When KO6Ru2Sc (No. 38) is calculated with DFT-PBE, the net moment is 0.2 μB per atom.
We ran DFT-PBEsol on LaNaO6Zr2 (No. 44) and found that its calculated smallest direct gap is 3.780 eV.
We ran DFT-PBEsol on a two-dimensional structure of aluminum nitride (AlN) (+1.6% uniaxial strain along the shortest lattice vector) and found that its energy relative to the unstrained cell is 3.671 meV/atom and its uniaxial stress, positive in tension is 1.755 N/m.
We ran PET-OMAD-S (machine-learned potential) on Bi2Ga4PSb (No. 121) (remark: without LO-TO splitting) and found that its top optical phonon is 314 cm⁻¹.
We ran DFT-PBE on C5Nb4W (No. 166) and found that its volume is 11 Å³ per atom.
When tetragonal barium titanium oxide (+1% isotropic strain within the (001) plane) is calculated with PW91, the volume is 13 Å³ per atom. When unstrained BaTiO3 (P4mm) is measured, the volume is 12.86 Å³/atom (diffraction).
When Sc2InAlO6 (R3) is calculated with GW (G₀W₀@PBE), the calculated smallest direct gap is 5.449 eV.
We ran PBE+D3(BJ) on trigonal tellurium (No. 152) (+0.8% isotropic strain within the (0001) plane) and found that its strain normal to the (0001) plane is -0.611 %.
We ran PET-OMat-S (machine-learned potential) on AgMgNiY2 (No. 65) (+1.5% isotropic strain within the (100) plane) and found that its volume is 23 Å³ per atom.
We ran DFT-PBE on CrMo2N6W3 (No. 12) and found that its net moment is 0.2 μB per atom.
We ran DFT-r2SCAN on zeta′-Au5Sn and found that its density of states within about 0.2 eV of the Fermi level is 0.256 states/eV per atom.
When a two-dimensional structure of tungsten disulphide (WS2) is calculated with DFT-PBE, the lowest optical phonon at the zone centre (negative if imaginary) is 289.9 cm⁻¹.
When Co2Ni2Pt3Ru (No. 99) is calculated with WC, the net moment is 0.5 μB per atom.
When Al2GaLu4O12Sc (No. 146) (uniaxial strain ε = +2.4% along [1-100]) is calculated with DFT-PBEsol, the volume is 12 Å³ per atom.
We ran DFT-r2SCAN on HfO8TiZr2 (No. 21) (+3% isotropic strain within the (001) plane) and found that its lattice constant a is 5.742 Å, its lattice constant b is 10.72 Å, its lattice constant c is 5.378 Å, its density is 5.384 g/cm³, its mean distance to the nearest neighbour is 2.021 Å and its shortest distance from Ti to its first shell of neighbours is 1.971 Å.
When N3TaW2 (No. 187) is calculated with DFT-PBE, the density of states within about 0.2 eV of the Fermi level is 0.457 states/eV per atom.
We ran HSE06@PBE on AlAs2Ga2P (No. 8) (-1% isotropic strain within the (001) plane) and found that its calculated band gap is 2.0 eV.
When HfSi4Ti2W (No. 6) is calculated with DFT-PBEsol, the calculated band gap is 0.0 eV.
We ran PET-MAD-S 1.6 (machine-learned potential) on Sc4AlN5 (C2/m) (remark: without LO-TO splitting) and found that its top optical phonon is 668 cm⁻¹.
We ran DFT-PBE on O4SiSn (No. 4) (keeping the GeSiO4 lattice) and found that its mean distance to the nearest neighbour is 1.680 Å and its mean distance from the Sn site to its 4 nearest neighbours is 1.953 Å.
We ran LAK on Si6Ta2V (No. 69) and found that its energy of formation is -0.3 eV per atom.
We ran DFT-r2SCAN on AlRu (No. 221) (keeping the AlNi lattice) and found that its density of states within about 0.2 eV of the Fermi level is 0.634 states/eV per atom and its mean Fermi velocity is 6.709 10⁵ m/s.
We ran DFT-PBEsol on Ag3AuPb3Sb (No. 25) and found that its density of states within about 0.2 eV of the Fermi level is 0.362 states/eV per atom.
When C2NbSi (No. 156) (P3m1 site ordering, fraction of unlike pairs = 12%) is calculated with PET-MAD-S 1.6 (machine-learned potential), the volume is 12 Å³ per atom.